[r2SCAN+rVV10] CdP2 (space group I4_122): atomic volume = 22.0 Å³ per atom; vs experiment: CdP2 (Pna21): volume 23.07 Å³/atom (diffraction)
[HSE06] ordered Cs0.5K1.5O (space group R-3m): atomic volume = 26.2 Å³ per atom